Computed values

| formula | symmetry | case | theory | remark | result | experiment |
|---|---|---|---|---|---|---|
| chalcopyrite AgInS2 | I-42d | - | hybrid DFT (HSE06) | - | theoretical minimum direct band gap 1.48 eV | band gap 1.9 eV (chalcopyrite, direct, at unspecified low temperature, electroreflectance) |
| orthorhombic Ba4Fe4O11(001) surface | Amm2 | - | DFT (r2SCAN) | perhaps lowered by a distortion | surface energy per unit area 0.8 J m⁻² | - |
| Ti8W2Ir | C2/m | - | DFT (PBEsol) | - | magnetic moment per atom 0.0 Bohr magnetons per atom | - |
| Cu2HgSiTe2Se2 | C2 | (001) surface | r²SCAN+rVV10 | - | surface energy per unit area 0.5 J m⁻² | - |
| LaPd3Pt2 | Cmmm | - | DFT-LDA | - | calculated density 13.34 g cm⁻³; ΔE vs. competing phases -2 meV per atom; D(EF) 0.77 per eV per atom | - |
| hexagonal KSnAs | P63mc | - | r²SCAN+rVV10 | - | volume 31 Å^3/atom | volume 31.13 Å³/atom (diffraction) |
| GaP | - | - | r²SCAN+rVV10 | - | Fröhlich αe 0.18; Eb of the large electron polaron 9.0 meV; electron large-polaron effective mass 0.323 m0; dimensionless Fröhlich parameter α (holes) 0.21; large hole polaron binding energy 10.3 meV; hole large-polaron effective mass 0.447 m0 | - |
| C6H6ON2S2 | P21/c | - | hybrid DFT (HSE06) | - | theoretical minimum direct band gap 3.14 eV | - |